Simulation summary

Within r²SCAN+rVV10, orthorhombic AlCNTh (Cmcm, #63) is found to have an atomic volume of 13.8 A^3/atom.
monoclinic AlF4In (C2/c, #15) was studied in r²SCAN+rVV10, where its atomic volume equals 13.1 A^3/atom.
Ni2In-type CaH2 was studied in r²SCAN, where its atomic volume equals 11.1 A^3/atom. Experiment gives CaH2 (Pnma) a volume of 12.23 Å³/atom (293 K, diffraction).
Within r²SCAN+rVV10, RbGeBr3 (Cc) is found to have an atomic volume of 33.9 A^3/atom. When RbGeBr3 (Pna21) is measured, the volume is 34.80 Å³/atom (diffraction).
Within r²SCAN, monoclinic GaNiY3 (C2/m, #12) is found to have an atomic volume of 24.3 A^3/atom.
Within r²SCAN, tetragonal AcInPtSn2 (P4/nmm, #129) is found to have an atomic volume of 26.3 A^3/atom.
trigonal Cu2Li2Lu2P3 (P-3m1, #164) was studied in r²SCAN, where its atomic volume equals 15.8 A^3/atom.
Zr2Sb2S7 (C2/m) was studied in r²SCAN+rVV10, where its atomic volume equals 24.9 A^3/atom.
Within r²SCAN, cubic Al2U (Fd-3m, #227) is found to have an atomic volume of 19.7 A^3/atom.
Within r²SCAN, tetragonal Al2Si2Sr (I4/mmm, #139) is found to have an atomic volume of 21.3 A^3/atom.
Within rev-vdW-DF2, ZrBr (R-3m) is found to have an atomic volume of 24.9 A^3/atom. Experiment gives it a volume of 24.86 Å³/atom (diffraction).
tetragonal CeCoSi (P4/nmm, #129) was studied in GGA-PBE, where its atomic volume equals 18.3 A^3/atom.
Within r²SCAN, hexagonal BLiPt3 (P-62m, #189) is found to have an atomic volume of 13.1 A^3/atom. In the lab, it shows a volume of 13.63 Å³/atom (diffraction).
trigonal Cl3K (P-3c1, #165) was studied in r²SCAN+rVV10, where its atomic volume equals 26.1 A^3/atom.
Within HSE06+D3, trigonal BiCl6Sb (P3, #143) is found to have an atomic volume of 27.8 A^3/atom.
Within GGA-PBE, orthorhombic Al2Ge2La3 (Immm, #71) is found to have an atomic volume of 26.3 A^3/atom.
Within GGA-PBE, hexagonal AsIrSc (P-62m, #189) is found to have an atomic volume of 16.7 A^3/atom.
orthorhombic Ni8Zr9 (Immm, #71) was studied in r²SCAN, where its atomic volume equals 17.1 A^3/atom.
Na2HfCl6 (C2/m) was studied in r²SCAN+rVV10, where its atomic volume equals 25.1 A^3/atom.
YUO4 (P4/mmm) was studied in r²SCAN, where its atomic volume equals 12.6 A^3/atom.
Within r²SCAN, LiTmS2 (R-3m) is found to have an atomic volume of 19.7 A^3/atom.
Within r²SCAN, hexagonal Al12O19Pb (P63/mmc, #194) is found to have an atomic volume of 9.2 A^3/atom.
Within r²SCAN, monoclinic Ca3MgO9V2 (C2/c, #15) is found to have an atomic volume of 11.1 A^3/atom.
Within r²SCAN+rVV10, orthorhombic BaPt2Th (Pmmn, #59) is found to have an atomic volume of 26.7 A^3/atom.